Simulation summary

[r²SCAN+U] ilmenite-type SnMnO3: computed lowest direct bandgap = 1.62 eV
[DFT (r2SCAN)] PtK2 [#225]: computed lowest direct bandgap = 1.63 eV
[r²SCAN0] CaSiF6 [R-3]: computed lowest direct bandgap = 11.55 eV, D_calc = 2.82 g/cm³, energy above the lowest-energy combination of other phases = -79 meV/atom; vs experimental value: CaSiF6 (phase not stated): density 2.66 g/cm³ (291 K)
[hybrid DFT (HSE06)] ZnMgPo2 [#115]: computed lowest direct bandgap = 1.05 eV
[DFT (r2SCAN)] Al3Rb2Cs2F13 [#123]: computed lowest direct bandgap = 6.80 eV
[DFT (r2SCAN)] Tc2YNaO6 [#11]: computed lowest direct bandgap = 1.35 eV
[DFT (PBEsol)] anti-CdCl2-type Cs2O [#166]: computed lowest direct bandgap = 1.52 eV; vs experimental value: smallest direct gap 2.2 eV (powder, 4.2 K, optical absorption)
[r²SCANh] rhombohedral perovskite NbKO3: computed lowest direct bandgap = 4.51 eV, D_calc = 4.63 g/cm³, energy above the lowest-energy combination of other phases = -94 meV/atom; vs experimental value: NbKO3 (rhombic, Amm2): density 4.64 g/cm³
[hybrid DFT (HSE06)] HgAl2Te2Cl4 [P21]: computed lowest direct bandgap = 3.46 eV
[hybrid DFT (HSE06)] TaI2Br3 [#59]: computed lowest direct bandgap = 2.83 eV
[r²SCANh] Li7N2Cl [#44]: computed lowest direct bandgap = 3.14 eV, D_calc = 1.85 g/cm³
[DFT (r2SCAN)] NaB2F7 [#7]: computed lowest direct bandgap = 9.14 eV
[r²SCAN+U+rVV10] MnO2H [#9]: computed lowest direct bandgap = 1.23 eV
[DFT (r2SCAN)] PdPb2NaF11 [#12]: computed lowest direct bandgap = 0.09 eV
[hybrid DFT (HSE06)] CsPTeO6 [#149]: computed lowest direct bandgap = 5.32 eV
[hybrid DFT (HSE06)] HfLu2SrO6 [#146]: computed lowest direct bandgap = 6.11 eV
[HSEsol] ZrTl2O3 [#63]: computed lowest direct bandgap = 3.25 eV, D_calc = 8.29 g/cm³, energy above the lowest-energy combination of other phases = 168 meV/atom
[hybrid DFT (HSE06)] Ca4P2O [I4/mmm]: computed lowest direct bandgap = 2.27 eV
[hybrid DFT (HSE06)] LiAlS2 [R-3m]: computed lowest direct bandgap = 4.10 eV, D_calc = 2.58 g/cm³, energy above the lowest-energy combination of other phases = 68 meV/atom
[hybrid DFT (HSE06)] Tl2PbF6 [P-3m1]: computed lowest direct bandgap = 4.41 eV, D_calc = 7.23 g/cm³, energy above the lowest-energy combination of other phases = 95 meV/atom
[DFT (PBE)] SrHfB2O6 [#148]: computed lowest direct bandgap = 5.23 eV
[hybrid DFT (HSE06)] GeO2 [#36]: computed lowest direct bandgap = 5.82 eV; vs experimental value: GeO2 (rutile, P42/mnm): band gap 4.68 eV (10 K, optical absorption)
[hybrid DFT (HSE06)] AgTlI2 [#140]: computed lowest direct bandgap = 2.17 eV
[r²SCAN+U] CrF2 [#131]: computed lowest direct bandgap = 3.67 eV
[hybrid DFT (HSE06)] HgF [#139]: computed lowest direct bandgap = 3.67 eV
[r²SCAN+rVV10] MgBeC [P4/nmm]: computed lowest direct bandgap = 0.89 eV
[hybrid DFT (HSE06)] CaSi2CN2 [#9]: computed lowest direct bandgap = 3.62 eV
[r²SCANh] Ta3Hf4In3O20 [#2]: computed lowest direct bandgap = 5.24 eV, computed band-gap energy (incl. SOC) = 5.22 eV, D_calc = 8.80 g/cm³, energy above the lowest-energy combination of other phases = 16 meV/atom
[hybrid DFT (HSE06)] rock-salt LuN: computed lowest direct bandgap = 1.54 eV; vs experimental value: smallest direct gap 1.6 eV (optical interband edge)
[r²SCAN+U] FeMn2LiO4 [#121]: computed lowest direct bandgap = 1.77 eV
[r²SCAN+D4] P8S19 [#146]: computed lowest direct bandgap = 1.92 eV
[r²SCAN+U] Cr2Pb3O8 [#15]: computed lowest direct bandgap = 0.40 eV